According to DFT-PBEsol, GeSc2Se2Te2 (C2) (Imm2 order) has an atomic volume of 25.4 Å³/atom. At the DFT (LDA) level, double perovskite WCoSr2O6 (I4/m) shows an atomic volume of 11.7 Å³/atom. In the lab, WCoSr2O6 (P21/c) shows a volume of 12.39 Å³/atom (diffraction). According to r2SCAN+rVV10, Pb2NbZrO6 (Fm-3m) (+1.5% uniaxial strain along [110]) has an atomic volume of 13.8 Å³/atom. According to DFT (r2SCAN), AlZr2C MAX phase has an atomic volume of 17.4 Å³/atom. At the DFT-PBE level, La2YAl3O9 (Cmmm) (+1% biaxial strain in the (001) plane) shows an atomic volume of 10.9 Å³/atom. At the PET-OMat-S (machine-learned potential) level, orthorhombic MoWNb2O8 (Pmmm) (remark: doubtful: it relaxed to a cell whose proportions differ from the given one's by over 8%) shows an atomic volume of 12.4 Å³/atom. According to DFT-PBE, cubic NaKO (F-43m) has an atomic volume of 19.0 Å³/atom. According to PET-OMat-S (machine-learned potential), cubic PtRbCsCl6 (F-43m) (at p = 3 GPa) has an atomic volume of 26.2 Å³/atom. According to PET-MAD-S 1.6 (machine-learned potential), hexagonal In9NiCoK (P-6m2) has an atomic volume of 23.5 Å³/atom. At the PET-MAD-S 1.6 (machine-learned potential) level, Ni2In-type Co2Ge (at p = 2 GPa) shows an atomic volume of 11.0 Å³/atom. At the PET-OMAD-S (machine-learned potential) level, YAlN2 (R-3m) (at 12 GPa) shows an atomic volume of 10.6 Å³/atom. At the PET-OMAD-S (machine-learned potential) level, Ti3MoN2 (Imm2) (-3% biaxial strain in the (001) plane) shows an atomic volume of 11.7 Å³/atom.